Computed values

Compound  Symmetry  Case  experiment  Theory  Volume [Å³/atom]
rock-salt AlN  -  (001) biaxial strain, ε = -3%  unstrained AlN (P63mc): volume 10.43 Å³/atom (diffraction)  DFT (PBE)  8.1
VNbO4  I-4m2  -  -  DFT (PBEsol)  12.0
In2PSb  P3m1  -  -  DFT (PBE)  31.3
CoZnO2  P3m1  P3m1 configuration, 33% heteroatomic pairs  -  MACE-MPA-0 (machine-learned potential)  12.4
CdZnSSe  P3m1  (11-20) biaxial strain, ε = +3%  -  DFT-LDA  23.5
Li2NbBiO6  R3  -  -  CHGNet 0.3.0 (machine-learned potential)  12.8
NiSnNb2O8  C2/m  (001) biaxial strain, ε = -1%  -  PET-OMat-S (machine-learned potential)  14.0
fcc Pd  -  -  volume 14.71 Å³/atom (diffraction)  GFN1-xTB (tight binding)  15.8
SnSi3O8  P-4  -  -  MACE-MPA-0 (machine-learned potential)  17.0
TiSi2  Fm-3m  -  TiSi2 (Fddd): volume 14.14 Å³/atom (diffraction)  PW91  17.9
CdHgS2  P3m1  -  -  Stillinger-Weber (force field)  25.0
CdSc2SnO6  P-6m2  -  -  DFT (PBEsol)  13.2